## MoSSe (space group P6_3mc), ε_biax = +0.8% in the (0001) plane
rev-vdW-DF2 results
remark: without LO-TO splitting
ω_max(Γ): 424 cm-1
experiment: MoSSe (P3m1): highest zone-centre phonon = 442 cm⁻¹ (film, 1 layer, 10 K, Raman)

## AlInCdO4 (space group R3m), ε_biax = +0.75% in the (0001) plane
LAK results
calculated bandgap energy: 1.61 eV

## TiSnBa2O6 (space group P4mm), relaxed from P4mm
HSE06 hybrid DFT results
calculated bandgap energy: 4.06 eV

## Sn3S2Se (space group P2/m)
DFT (PBEsol) results
cell volume per atom: 24.5 Å3/atom

## CdLiPO4 (space group Pnma), uniaxial ε_[100] = -2.25%, ε⊥ = 0
DFT (PBEsol) results
⟨dNN⟩: 1.720 Å
shortest O–neighbor distance in the first coordination shell: 1.533 Å
first-shell O bond distance (max.): 1.566 Å

## GeSi7 (space group R3), -0.5% biaxial strain in the (0001) plane
DFT (PBEsol) results
strain perpendicular to the (0001) plane: 0.281 %

## AlBN2 (space group P3m1), under uniaxial strain of -2% in the [11-20] direction
HSEsol results
calculated bandgap energy: 5.20 eV

## ZnMgCl4 (space group P-4m2), under uniaxial strain of -1% in the [110] direction
PET-MAD-S 1.6+D3(BJ) (machine-learned potential) results
cell volume per atom: 24.6 Å3/atom

## TiLi4CO6 (space group C2)
HSE06 hybrid DFT results
calculated minimum direct band gap: 6.115 eV

## TiO2 (space group P3_221), ε_biax = +1.6% in the (0001) plane
DFT (PBEsol) results
calculated minimum direct band gap: 3.441 eV
experiment: unstrained TiO2 (anatase, I41/amd): smallest direct gap = 3.98 eV (experiment quoted from earlier work)

## TiHf2GeO8 (space group P2)
revTPSS results
calculated bandgap energy: 3.20 eV

## AlInO3 (space group Imma), under biaxial strain of +2% in the (010) plane, other dimensions fixed
CHGNet 0.3.0+D3(BJ) (machine-learned potential) results
strain energy Es: 11.43 meV per atom
mean in-plane stress (negative in compression): 8.645 GPa